We ran r2SCAN on Be2Cd3Se4Te (space group R3m, no. 160) and found that its elastic tensor component C13 is 38.07 GPa, its elastic tensor component C33 is 120.8 GPa, its elastic tensor component C44 is 16.02 GPa, its Poisson's ratio (Hill) is 0.346, its polycrystalline longitudinal elastic wave velocity vl is 3.845 km s⁻¹ and its S-wave velocity of the polycrystalline material is 1.864 km s⁻¹. In the lab, CO2 (Pa-3) at ambient pressure shows a volume of 14.82 Å³/atom (150 K, diffraction). We ran HSE06+D3 on carbon dioxide phase III (external pressure of 8 GPa) and found that its average volume per atom is 10.7 Å3/atom.